{"compound": "NbCu", "space_group": "I41/amd", "method": "PET-MAD-S 1.6 (machine-learned potential)", "ΔE_f [eV per atom]": 0.25}
{"compound": "AlRu4Ti3", "space_group": "Im-3m, No. 229", "method": "MACE-MPA-0 (machine-learned potential)", "mixing energy relative to RuAl and RuTi in the Pm-3m structure [meV atom⁻¹]": -38.96}
{"compound": "ordered AlP0.5Sb0.5", "space_group": "P-4m2, No. 115", "system": "under uniaxial strain of -1% in the [100] direction", "method": "PBE+D3(BJ)", "elastic strain energy [meV atom⁻¹]": 0.777, "σ_uniaxial (tensile > 0) [GPa]": -1.021}
{"compound": "half-Heusler LiNZn", "method": "GW (G0W0 from PBEsol)", "theoretical minimum direct energy gap [eV]": 1.526, "experimental value": "band gap 1.98 eV (photoacoustic spectroscopy)"}
{"compound": "C3Ta2Zr", "space_group": "I4/mmm, No. 139", "method": "PET-OMAD-S (machine-learned potential)", "stiffness matrix element C44 [GPa]": 115.2, "ν_H": 0.261, "polycrystalline P-wave velocity [km/s]": 6.395, "v_t (polycrystal) [km/s]": 3.639, "Debye temperature from elastic constants [K]": 534.5}
{"compound": "Al2InN3", "space_group": "I-4m2, No. 119", "system": "(001)-plane biaxial strain: -4.5%, cell clamped out of plane", "method": "PBEsol", "effective mass of electrons [m_0]": 0.25}
{"compound": "B2 AlIr", "space_group": "Pm-3m, No. 221", "method": "PBEsol", "lattice parameter a [Å]": 2.989, "mass density [g/cm3]": 13.63, "average distance from each atom to its closest neighbor [Å]": 2.589, "experimental value": "a = 2.977 Å (B2), density 13.709 g/cm³ (X-ray)"}
{"compound": "HfZr3Al2C2", "space_group": "P3m1", "method": "PBEsol", "stiffness matrix element C33 [GPa]": 243.4, "stiffness matrix element C44 [GPa]": 97.39, "ν_H": 0.202, "polycrystalline P-wave velocity [km/s]": 6.404, "v_t (polycrystal) [km/s]": 3.914, "Debye temperature from elastic constants [K]": 502.1}
{"compound": "AgBr6Cs2Y", "space_group": "Fm-3m, No. 225", "method": "PBE", "average volume per atom [Å3/atom]": 37.0}
{"compound": "face-centered cubic Pt", "system": "at a pressure of 10 GPa", "method": "r²SCAN", "electron-phonon resistivity at 300 K [μΩ-cm]": 8.4, "experimental value": "Pt (fcc, Fm-3m) at ambient pressure: resistivity 11 μΩ cm (293 K)"}
{"compound": "ordered AlP0.5As0.5", "space_group": "P-4m2, No. 115", "method": "PET-OMAD-S (machine-learned potential)", "bulk modulus K [GPa]": 75}
{"compound": "BaHgO2", "space_group": "R-3m, No. 166", "system": "-1.5% equibiaxial strain in (0001)", "method": "SCAN", "average volume per atom [Å3/atom]": 23.5, "experimental value": "unstrained BaHgO2 (P6322): volume 20.59 Å³/atom (diffraction)"}